First-principles data

A sheet of InGaSe2 (on the lattice of InGaS2) was studied in HSE06@PBE, where its calculated band gap equals 2.5 eV.

Zr<sub>3</sub>Mn<sub>3</sub>Sn<sub>2</sub> (space group P-6m2) was studied in GGA-PBEsol, where its calculated band gap equals 0.0 eV.

Within GGA-PBE, cubic nickel(II) oxide (-1.2% biaxial strain parallel to (001)) (remark: not the ground state) is found to have a calculated band gap of 0.0 eV. Measurements on unstrained NiO (rock-salt, Fm-3m) find a band gap of 4.0 eV (approximate, gap for the d states).

Within rev-vdW-DF2, rhombohedral lanthanum gallate is found to have a calculated band gap of 3.6 eV. In the lab, LaGaO3 (Pnma) shows a band gap of 4.4 eV.

Within HSE06@PBE, Mg<sub>2</sub>Cd<sub>2</sub>CaZnS<sub>6</sub> (space group Cm) is found to have a calculated band gap of 3.1 eV.

Within HSE06@PBE, GaAlN<sub>2</sub>O<sub>8</sub> (space group C2) (-0.8% biaxial strain parallel to (001)) is found to have a calculated band gap of 6.3 eV.

WTi3Si4 (space group Pm) was studied in PW91, where its calculated band gap equals 0.0 eV.

GaAl3O6 (space group R3) (+5.4% shear strain between [11-20] and [0001]) was studied in PBE0@PBE, where its calculated band gap equals 7.3 eV. As measured, GaAl3O6 (alloy, R-3c) has a band gap of 7.88 eV (film, XPS energy-loss onset).

matlockite-type BaFCl was studied in HSE06@PBE, where its calculated band gap equals 6.9 eV.

In<sub>3</sub>PSb<sub>2</sub> (space group Cmcm) was studied in DFT-LDA, where its calculated band gap equals 0.0 eV.

Within GW (G0W0 from PBE), GePb2O6 (space group C2) is found to have a calculated band gap of 0.5 eV.

Within optB88-vdW, hafnium titanate (HfTiO<sub>4</sub>) (space group C2/m) is found to have a calculated band gap of 2.7 eV. When HfTiO4 (orthorhombic, Pbcn) is measured, the optical gap is 3.42 eV (film, annealed, indirect allowed transition, XPS Hf:Ti 0.38:0.62, optical absorption).

Within r²SCAN, LiVNBr (space group P-6m2) (at a pressure of 6 GPa) is found to have a calculated band gap of 0.0 eV.

Ti3WIrCu5 (space group Amm2) (at 8 GPa) was studied in vdW-DF-C09, where its calculated band gap equals 0.0 eV.

Within HSE, MgCd<sub>5</sub>As<sub>4</sub> (space group P-42m) is found to have a calculated band gap of 0.0 eV.

ZrSi<sub>3</sub>O<sub>8</sub> (space group R3m) (at a pressure of 1.5 GPa) was studied in WC, where its calculated band gap equals 4.9 eV.

Within LAK, Ti<sub>3</sub>PdSi<sub>4</sub> (space group Pm) (+1% biaxial strain parallel to (001)) is found to have a calculated band gap of 0.0 eV.

potassium hexabromoselenate (K<sub>2</sub>SeBr<sub>6</sub>) (space group Fm-3m) was studied in GGA-PBEsol, where its calculated band gap equals 1.5 eV.

Within HSE06@PBE, GaAlN<sub>2</sub> (space group P3m1) (uniaxial strain ∥ [0001]: -1%) is found to have a calculated band gap of 4.2 eV.

Within GGA-PBE, MgMnF<sub>4</sub> (space group Cmmm) (uniaxial strain ∥ [010]: +3%) is found to have a calculated band gap of 2.2 eV.

SbAlSe<sub>2</sub>Te (space group R3m) was studied in HSE, where its calculated band gap equals 0.5 eV.

HgBa<sub>2</sub>CuO<sub>4</sub> (space group P4/mmm) (+1.5% biaxial strain parallel to (001)) was studied in DFT-LDA, where its calculated band gap equals 0.0 eV.

RuIrO<sub>4</sub> (space group Cmmm) (-2.25% (100) biaxial strain, out-of-plane dimension fixed) was studied in r²SCAN, where its calculated band gap equals 0.0 eV.

α-lithia (+1.6% biaxial strain parallel to (111)) was studied in GGA-PBE, where its calculated band gap equals 4.9 eV. Measurements on unstrained Li2O (Fm-3m) find a band gap of 8.0 eV (single crystal).

HfTi<sub>3</sub>O<sub>8</sub> (space group P2/m) (-0.5% biaxial strain parallel to (100)) was studied in r2SCAN+rVV10, where its calculated band gap equals 2.4 eV.

Within PBE0, half-Heusler LuNiBi is found to have a calculated band gap of 0.9 eV.

lanthanum tantalate (LaTaO<sub>4</sub>) (space group P-4m2) was studied in AM05, where its calculated band gap equals 1.9 eV.

1T-hafnium disulphide (uniaxial strain ∥ [11-20]: +2%) was studied in PBE+D3(BJ), where its calculated band gap equals 0.9 eV. As measured, unstrained HfS2 (P-3m1) has a band gap of 1.96 eV (indirect).

Within r²SCAN, Ga<sub>7</sub>InAs<sub>8</sub> (space group Pm) is found to have a calculated band gap of 0.7 eV.

NbSTe (space group P-6m2) (lattice parameters set to ReSTe values) was studied in r2SCAN+D3(BJ), where its calculated band gap equals 0.0 eV.

Li<sub>2</sub>TaAsO<sub>6</sub> (space group P4/m) was studied in HSE, where its calculated band gap equals 2.0 eV.

HfSnO4 (space group P-4m2) was studied in revPBE, where its calculated band gap equals 2.0 eV.